[the study of adsorption in HSE06 (starting from r2SCAN's structures)] LaGaTe2 (lanthanum gallium telluride) [P2_1/m], (011) slab: hydrogen adsorption energy calculated with the HSE06 hybrid functional = 0.58 eV
[DD-r2SCANH with spin-orbit coupling] Zn3WN4 [Pmn21]: computed Eg = 4.15 eV; vs expt.: band gap 4.0 eV (powder, diffuse reflectance)
[r²SCAN] CaSnO3 (calcium tin oxide) [Pnma]: high-frequency dielectric constant ε∞ (r2SCAN) = 3.94
[r²SCAN] Pr2MgSi2 (praseodymium magnesium silicide) [P4/mbm] (remark: 4f moments left out): net magnetization = 0.00 μB/atom
[RPBE] Co-Ir compound Co4Ir [I4/m], (121) slab: RPBE adsorption energy of H = -0.40 eV, E_ads of OH (RPBE) = -0.05 eV, DFT-RPBE adsorption energy of atomic hydrogen minus that of OH = -0.36 eV
[r²SCAN] Rh-Sn compound Rh3Sn [P6_3/mmc]: formation enthalpy = -0.27 eV atom⁻¹
[RPBE] Tm-Cu-Ga compound TmCuGa3 [I4mm], (112) slab: RPBE adsorption energy of N = -0.21 eV
[r²SCAN] MnZn8 [I4/mmm]: density ρ = 7.58 g/cc, energy relative to competing phases = 24 meV atom⁻¹, energy of cohesion = 1.69 eV atom⁻¹, density of states at the Fermi energy = 0.29 per eV per atom